Simulation summary

SevenNet-l3i5 (machine-learned potential) gives AlMn₃B₄ (#47) (-1% biaxial strain in the (001) plane) (remark: doubtful: it relaxed to a cell whose proportions differ from the given one's by over 8%) an atomic volume of 8 Å3/atom.
rVV10 predicts that C₆Cl₄S₆Ru₂ (#12) (at 2 GPa) has an atomic volume of 23 Å3/atom.
SevenNet-l3i5 (machine-learned potential) predicts that RuCoSi (P4/nmm) (+1.5% biaxial strain in the (001) plane) has an atomic volume of 13 Å3/atom.
r²SCAN+D4 predicts that C18H14O2Se2 (P-1) (+1.5% biaxial strain in the (001) plane) has an atomic volume of 11 Å3/atom.
GGA-PBEsol gives InGa6As5Sb2 (Imm2) an atomic volume of 25 Å3/atom.
r²SCAN gives Ti2MoC2 (P-6m2) an atomic volume of 12 Å3/atom.
r²SCAN+rVV10 predicts that C₃H₆CrN₂O₆ (#11) has an atomic volume of 10 Å3/atom.
HSE predicts that Mn16SnGe (C2/m) has an atomic volume of 11 Å3/atom.
r²SCAN predicts that AlMo₄Ti (#12) (+0.75% uniaxial strain along [001]) has an atomic volume of 16 Å3/atom.
Experiment gives SiC (P63mc) a volume of 10.36 Å³/atom (6-layer polytype, diffraction). MS-B86bl predicts that moissanite-6H (SiC) (started as P63mc (form 1)) has an atomic volume of 10 Å3/atom.
r²SCAN predicts that Pd₃C (#182) has an atomic volume of 13 Å3/atom.
r²SCAN gives Cu₃Ta (#194) an atomic volume of 13 Å3/atom.